When MgAu₂F₈ (C2/m) is calculated with rVV10, the calculated smallest direct gap is 1.532 eV.
When CaScPt2Zn (I-4m2) is calculated with hybrid DFT (HSE06), the heat of formation is -0.98 eV per atom.
When In₅Al₂P₄As₃ (R3m) ((0001) plane strained biaxially by +2.4%, remaining dimensions unchanged) is calculated with hybrid DFT (HSE06), the average nearest-neighbor distance ⟨dNN⟩ is 2.538 Å, the minimum first-shell coordination distance d_min of As is 2.467 Å and the first-shell As bond distance (max.) is 2.670 Å.
We ran DFT (r2SCAN) on ordered Sn₀.₃Si₀.₇ (I-4m2) and found that its volume per atom is 24.0 Å3/atom.
In experiments on unstrained Ba2WO5 (Pnma), the band gap is 3.9 eV (powder, UV-vis diffuse reflectance). We ran hybrid DFT (HSE06) on Ba₂WO₅ (Pnma) (+3.6% uniaxial deformation along [100], cell otherwise fixed) and found that its calculated band gap is 4.33 eV.
We ran hybrid DFT (HSE06) on Al₂BN₂P (Imm2) (at the lattice parameters of Ga₂BN₂P) and found that its calculated band gap is 1.93 eV.
When calcium hexafluorosilicate (Fm-3m) is calculated with DFT (LDA), the compression modulus is 80 GPa.
We ran DFT (r2SCAN) on Ru₂RhAl₃ (Cmmm) (remark: without LO-TO splitting) and found that its maximum zone-center phonon frequency (no LO-TO splitting) is 348 cm-1.
We ran r²SCAN+rVV10 on B6P5N (P-62m) and found that its volume per atom is 16.1 Å3/atom.
We ran DFT (r2SCAN) on CsCl-type potassium hydride (+2.4% isotropic strain within the (001) plane) (remark: doubtful) and found that its average nearest-neighbor distance ⟨dNN⟩ is 2.965 Å, its minimum first-shell coordination distance d_min of H is 2.965 Å and its first-shell H bond distance (max.) is 2.965 Å.
We ran DFT-PBEsol on ordered Mg₀.₇₅Zn₀.₂₅Pt (I4/mmm) and found that its volume per atom is 14.9 Å3/atom.
When ScInW₂O₈ (P-3m1) is calculated with DFT-PBEsol, the heat of formation is -2.31 eV per atom.